Calculated properties

Pt10PbSi (Pmmm) was studied in r²SCAN+rVV10, where its DOS within ~0.4 eV of EF equals 0.730 states/eV per atom.
Sn₂CdPbTeSe₃ (Pmm2, No. 25) was studied in PBEsol (remark: doubtful), where its DOS within ~0.4 eV of EF equals 0.132 states/eV per atom.
Mg3HfTi2Ag6 (Cmmm) (+2% uniaxial strain along [100]) was studied in AM05, where its DOS within ~0.4 eV of EF equals 0.768 states/eV per atom, its spin polarization around the Fermi energy equals 4.43 % and its maximum spin magnetic moment on a single atom equals 0.830 μB.
Ni₂PtCoSi₄ (Fmm2, No. 42) (ordered, space group I4mm, 100% unlike pairs) was studied in r²SCAN, where its DOS within ~0.4 eV of EF equals 0.346 states/eV per atom.
Within PBEsol, AuFe (R-3m, No. 166) (alternating spin-up and spin-down (11-20) planes) is found to have a DOS within ~0.4 eV of EF of 1.294 states/eV per atom, a maximum spin magnetic moment on a single atom of 2.685 μB and a ΔE relative to the FM-initialized calculation of 235.9 meV per Fe atom. Measurements on AuFe (P4/mmm) find an ordered moment of 2.5 μB (film, for Fe).
Within r²SCAN-L, ZrHf₅Sc₂N₈ (I4/mmm, No. 139) ((110) in-plane biaxial strain of -1%) is found to have a DOS within ~0.4 eV of EF of 0.284 states/eV per atom.
HfVPt2Se8 (P2/m) (no spin) was studied in LDA, where its DOS within ~0.4 eV of EF equals 0.508 states/eV per atom.
Ge₅MgSe₄Te₂ (Pmm2, No. 25) was studied in PBEsol, where its DOS within ~0.4 eV of EF equals 0.342 states/eV per atom.